Calculated properties

In experiments on ZnTe (F-43m), the volume is 28.08 Å³/atom (diffraction). According to PBE, zinc-blende ZnTe has a cell volume per atom of 29 A^3/atom.

At the MS2 level, magnesium mercury sulfide (MgHgS$_2$) (space group #115) (under uniaxial strain of -2% in the [001] direction) shows a cell volume per atom of 24 A^3/atom.